Within GW (G0W0@r²SCAN), VZn2BiO6 [P-1] is found to have a theoretical least direct gap of 4.69 eV, a quasiparticle weight at valence top of 0.76, a quasiparticle weight at conduction bottom of 0.73, a theoretical band gap with spin-orbit coupling of 4.63 eV and a theoretical least direct gap with spin-orbit coupling of 4.66 eV. Experimentally, VZn2BiO6 (P-1) has a band gap of 2.4 eV (powder, diffuse reflectance). Within HSE06, Zn4Te3Se [P-43m] is found to have a theoretical least direct gap of 2.09 eV, a theoretical band gap with spin-orbit coupling of 1.81 eV and a theoretical least direct gap with spin-orbit coupling of 1.81 eV. C18H16MnN5O4 [P-1] was studied in HSE06, where its theoretical least direct gap equals 3.11 eV. MoCrTlF6 [C2/c] was studied in HSE06, where its theoretical least direct gap equals 3.81 eV. CHN5O2 [P21] was studied in HSE06, where its theoretical least direct gap equals 4.91 eV and its theoretical band gap with spin-orbit coupling equals 4.86 eV. Within r²SCAN+rVV10, CsAg2I2Cl [Cmcm] is found to have a theoretical least direct gap of 2.63 eV and a theoretical band gap with spin-orbit coupling of 2.44 eV. CaP2 [P21/c] was studied in HSE06, where its theoretical least direct gap equals 1.84 eV and its theoretical band gap with spin-orbit coupling equals 1.52 eV. Within HSE06, Zr2MgNa2Se6 [C2/m] is found to have a theoretical least direct gap of 2.20 eV, a theoretical band gap with spin-orbit coupling of 1.56 eV and a theoretical least direct gap with spin-orbit coupling of 2.16 eV.